Computed values

ordered ZnSe₀.₂Te₀.₈ in Imm2; PBEsol; reciprocal of the direction-averaged inverse hole effective mass: 0.195 mₑ
LuYO₃ in P3m1; PBE; atomic volume: 13.1 Å3/atom
ReSTe in Pm; PBEsol; mean density of states in a window of roughly ±0.4 eV centred on EF: 0.340 states/eV per atom
InBTeF4 in F-43m; PBEsol (remark: doubtful); mean density of states in a window of roughly ±0.2 eV centred on EF: 0.081 states/eV per atom
gold (Au) in I4/mmm; PBEsol; mean density of states in a window of roughly ±0.2 eV centred on EF: 0.284 states/eV per atom; ⟨vF⟩: 13.71 10⁵ m/s; elastic stiffness c11: 159.5 GPa; elastic stiffness c12: 164.9 GPa; elastic stiffness c13: 163.6 GPa; elastic stiffness c33: 237.6 GPa
Co2PtNi in P4/mmm; PBEsol; density: 13.18 g/cm3; mean nearest-neighbor separation: 2.531 Å; a: 3.580 Å; lattice parameter c: 3.654 Å; mean bond length between the Co site and its 12 nearest neighbours: 2.549 Å
greenockite (cadmium(II) sulfide), initial structure: wurtzite; LDA (remark: doubtful: it includes the strain energy of another functional's geometry); energy relative to the P63mc phase: -0.54 meV atom⁻¹
wurtzite InSb in P63mc; PBE; density: 5.444 g/cm3; mean nearest-neighbor separation: 2.859 Å; a: 4.661 Å; lattice parameter c: 7.670 Å; mean bond length between the In site and its 4 nearest neighbours: 2.862 Å [experimental value: InSb (P63mc): a = 4.571, c = 7.522 Å (nanostructure, X-ray diffraction); InSb (zincblende, F-43m): density 5780 kg/m³, or 5.78 g/cm³ (298 K)]